{"formula": "CdCO", "sg": "I212121", "case": "+1% biaxial strain in the (001) plane", "xc": "GGA-PBEsol", "strain energy Es [meV per atom]": 0.125, "⟨σ∥⟩ (tension positive) [GPa]": 0.248}
{"formula": "CaIn2", "sg": "No. 194", "xc": "r²SCAN", "atomic volume [A^3/atom]": 27.1}
{"formula": "Fe2Co3Ni", "sg": "No. 8", "case": "biaxial ε∥ = +1.5%, (100) plane", "xc": "EAM (force field)", "strain energy Es [meV per atom]": 3.568, "⟨σ∥⟩ (tension positive) [GPa]": 3.334}
{"formula": "InAlSb2", "sg": "P3m1", "xc": "GGA-PBE", "calculated minimum direct band gap [eV]": 0.443}
{"formula": "BaCaTi2O6", "sg": "Fm-3m", "case": "-1.5% biaxial strain in the (111) plane", "xc": "optB88-vdW", "calculated E_gap [eV]": 1.82}
{"formula": "CuGaW2O8", "sg": "No. 3", "case": "biaxial ε∥ = +1%, (010) plane", "xc": "GGA-PBE", "conduction-band effective mass [m_0]": 1.48}
{"formula": "ReLi2Cl6", "sg": "No. 148", "xc": "r2SCAN+rVV10", "remark": "not the ground state; doubtful", "conduction-band effective mass [m_0]": 2.32}
{"formula": "KCrS2", "sg": "No. 166", "case": "non-spin-polarized", "xc": "GGA-PBE", "atomic volume [A^3/atom]": 19.1, "measured": "KCrS2 (R-3m): volume = 19.99 Å³/atom (diffraction)"}
{"formula": "SrCaCu2S4", "sg": "No. 123", "xc": "GGA-PBE", "remark": "doubtful", "density of states within about 0.2 eV of the Fermi energy [states/eV per atom]": 0.285}
{"formula": "hexagonal Ag2O", "case": "(0001) plane strained biaxially by +4.5%, remaining dimensions unchanged", "xc": "GGA-PBEsol", "density of states within about 0.2 eV of the Fermi energy [states/eV per atom]": 0.661, "average Fermi velocity [10⁵ m/s]": 3.575, "strain energy Es [meV per atom]": 33.68, "⟨σ∥⟩ (tension positive) [GPa]": 8.093}
{"formula": "ZnSiN2", "sg": "No. 160", "case": "biaxial ε∥ = +1.2%, (0001) plane", "xc": "GGA-PBEsol", "remark": "without LO-TO splitting", "maximum zone-center phonon frequency (no LO-TO splitting) [cm⁻¹]": 986}
{"formula": "Ag7MnAs4", "sg": "No. 111", "case": "under 1 GPa", "xc": "GGA-PBE", "density of states within about 0.4 eV of the Fermi energy [states/eV per atom]": 0.334, "degree of spin polarisation around EF [%]": 23.12, "highest spin moment of any atom [μ_B]": 3.083}
{"formula": "Na3V3CrO8", "sg": "No. 12", "xc": "PBE+U", "unit-cell edge length a [Å]": 10.49, "b lattice parameter [Å]": 5.960, "unit cell dimension c [Å]": 6.529, "β angle of the conventional unit cell [deg]": 122.4}
{"formula": "In2Te5", "sg": "No. 87", "case": "uniaxial strain ε = +2.25% along [001]", "xc": "CHGNet 0.3.0 (machine-learned potential)", "atomic volume [A^3/atom]": 37.3, "measured": "unstrained In2Te5 (C2/c): volume = 35.19 Å³/atom (diffraction)"}
{"formula": "GaAlNP", "sg": "Pm", "case": "+2.25% shear strain between [010] and [100]", "xc": "GGA-PBEsol", "density of states within about 0.2 eV of the Fermi energy [states/eV per atom]": 0.079, "strain energy Es [meV per atom]": 1.218, "shear component of the stress tensor [GPa]": 1.135}
{"formula": "HfTiNbN3", "sg": "No. 164", "case": "+3% [0001] uniaxial strain, lateral dimensions fixed", "xc": "PET-OMat-S (machine-learned potential)", "strain energy Es [meV per atom]": 11.57, "uniaxial stress (tension positive) [GPa]": 11.29}
{"formula": "HfNbO4", "sg": "No. 141", "xc": "GGA-PBE", "calculated density [g cm⁻³]": 8.681, "average nearest-neighbor distance [Å]": 2.178, "unit-cell edge length a [Å]": 5.037, "unit cell dimension c [Å]": 10.12, "mean distance between the niobium site and the 8 closest atoms [Å]": 2.175}
{"formula": "1T-SnSe2", "sg": "P-3m1", "case": "-1.5% uniaxial strain along [1-100]", "xc": "DFT-LDA", "remark": "doubtful: the gap is so narrow that the bands may be crossed or inverted", "calculated minimum direct band gap [eV]": 0.846, "measured": "unstrained SnSe2 (P-3m1): smallest direct gap = 1.62 eV (optical measurement)"}
{"formula": "rock-salt ZrN", "sg": "No. 225", "xc": "BLYP", "compression modulus [GPa]": 230, "measured": "bulk modulus = 248 GPa"}
{"formula": "NaLiBa6N2", "sg": "No. 187", "case": "(0001) plane strained biaxially by +3%, remaining dimensions unchanged", "xc": "MACE-MPA-0 (machine-learned potential)", "strain energy Es [meV per atom]": 5.220, "⟨σ∥⟩ (tension positive) [GPa]": 0.611}
{"formula": "TaNbN2", "sg": "No. 156", "xc": "PET-OMAD-S (machine-learned potential)", "ΔEf [eV atom⁻¹]": -1.15}
{"formula": "CuGaBSe4", "sg": "No. 82", "xc": "MACE-MPA-0 (machine-learned potential)", "Voigt–Reuss–Hill shear modulus [GPa]": 21.02, "E_Hill [GPa]": 54.14, "elastic constant C11 [GPa]": 66.75, "elastic constant C12 [GPa]": 43.61, "elastic constant C13 [GPa]": 29.44, "elastic constant C33 [GPa]": 52.18}
{"formula": "TiWNbCo9", "sg": "P4mm", "xc": "GGA-PBEsol", "density of states within about 0.4 eV of the Fermi energy [states/eV per atom]": 1.089}
{"formula": "Nb2WMo2", "sg": "No. 166", "case": "biaxial ε∥ = -1%, (0001) plane", "xc": "LAK", "calculated E_gap [eV]": 0.00}